{"formula": "Sr2CuTl2O6", "sg": "Cmce", "case": "-2.4% uniaxial strain along [010]", "xc": "MACE-MPA-0 (machine-learned potential)", "energy relative to the unstrained cell [meV/atom]": 2.469, "uniaxial stress, positive in tension [GPa]": -2.177}
{"formula": "MoO2", "sg": "P42/mnm", "case": "fixed PbO2 cell", "xc": "r²SCAN", "magnetic moment [μB/atom]": 0.67}
{"formula": "K2MgH4", "sg": "I4/mmm", "case": "+3.6% biaxial strain in the (001) plane, other dimensions held", "xc": "GGA-PBEsol", "static dielectric constant": 9.1}
{"formula": "FeMnF4", "case": "sheet", "xc": "GGA-PBEsol", "mean distance to the nearest neighbour [Å]": 2.082, "height between the outermost atoms [Å]": 1.977, "lattice constant a [Å]": 3.187, "lattice constant b [Å]": 5.612, "mean distance from the F site to its 3 nearest neighbours [Å]": 2.099}
{"formula": "ordered Mg0.25Zn0.75Se", "sg": "R-3m", "xc": "GGA-PBE", "remark": "doubtful", "density of states within about 0.2 eV of the Fermi level [states/eV per atom]": 0.162}
{"formula": "GeSiCSn", "sg": "Pmm2", "case": "20 GPa", "xc": "PBEsol+D3(BJ)", "density of states within about 0.2 eV of the Fermi level [states/eV per atom]": 0.217, "mean Fermi velocity [10⁵ m/s]": 9.233}
{"formula": "SnGeSc4Se4Te4", "case": "sheet", "xc": "GGA-PBE", "calculated band gap [eV]": 0.18}
{"formula": "rhodochrosite (MnCO3)", "sg": "R-3c", "case": "-1% biaxial strain in the (10-10) plane", "xc": "MACE-MPA-0 (machine-learned potential)", "volume [Å³/atom]": 10.9, "experiment": "unstrained MnCO3 (R-3c): volume = 10.28 Å³/atom (diffraction)"}
{"formula": "antiferrodistortive TiSrO3", "case": "under biaxial strain of -2% in the (001) plane", "xc": "DFT-LDA", "electron effective mass [m_e]": 0.62, "experiment": "unstrained TiSrO3 (I4/mcm): electron mass = 1.5 m_e (single crystal, quantum oscillations)"}
{"formula": "AlGa2PAs2", "sg": "Imm2", "case": "under uniaxial strain of +2.4% in the [001] direction, other dimensions fixed", "xc": "DFT-LDA", "calculated band gap [eV]": 1.08}
{"formula": "Te-I", "case": "under uniaxial strain of +2.25% in the [1-100] direction", "xc": "PBEsol+D3(BJ)", "remark": "doubtful: the gap is so narrow that the bands may be crossed or inverted", "calculated band gap [eV]": 0.07, "experiment": "unstrained Te (hexagonal, P3121): band gap = 0.33 eV"}
{"formula": "1T-SnSe2", "sg": "P-3m1", "case": "under uniaxial strain of -0.75% in the [1-100] direction", "xc": "GW (G₀W₀@PBEsol)", "calculated band gap [eV]": 0.68, "experiment": "SnSe2 (P-3m1): band gap = 1.0 eV (n-type)"}
{"formula": "Sc2Ge2O5", "sg": "P-3m1", "xc": "r2SCAN+rVV10", "calculated band gap [eV]": 1.12}
{"formula": "SnTi2SrO6", "sg": "R32", "xc": "GGA-PBE", "formation energy [eV/atom]": -2.67}
{"formula": "ordered Ga0.5Al0.5P", "sg": "P3m1", "case": "10 GPa", "xc": "GFN1-xTB (tight binding)", "volume [Å³/atom]": 19.6}
{"formula": "Sn2Hf2PI", "sg": "P4mm", "xc": "GGA-PBE", "formation energy [eV/atom]": -0.28}
{"formula": "Al3NiCo", "sg": "R3m", "case": "under biaxial strain of -3% in the (0001) plane", "xc": "EAM (force field)", "energy relative to the unstrained cell [meV/atom]": 28.09, "mean in-plane stress, positive in tension [GPa]": -11.91}
{"formula": "Sn5C3", "sg": "Pmm2", "xc": "PET-MAD-S 1.6 (machine-learned potential)", "formation energy [eV/atom]": 0.79}
{"formula": "TlAsGe2N4", "sg": "I-4", "xc": "SCAN", "density of states within about 0.2 eV of the Fermi level [states/eV per atom]": 0.676}
{"formula": "Ta2O5", "sg": "Pmm2", "case": "under biaxial strain of -1% in the (001) plane", "xc": "GGA-PBE", "electron effective mass [m_e]": 0.58}
{"formula": "Cs2SiP2", "sg": "Ibam", "case": "-0.5% uniaxial strain along [010]", "xc": "r²SCAN", "calculated band gap [eV]": 1.62}
{"formula": "PbSi2", "sg": "P3m1", "xc": "GGA-PBE", "elastic constant C33 [GPa]": 104.9, "elastic constant C44 [GPa]": 28.78}
{"formula": "AlScYN3", "sg": "Imm2", "case": "under uniaxial strain of +2.4% in the [001] direction, other dimensions fixed", "xc": "PET-OMAD-S (machine-learned potential)", "energy relative to the unstrained cell [meV/atom]": 8.131, "uniaxial stress, positive in tension [GPa]": 9.066}
{"formula": "AgSn2", "sg": "I4/mmm", "xc": "PET-OMat-S (machine-learned potential)", "formation energy [eV/atom]": 0.02}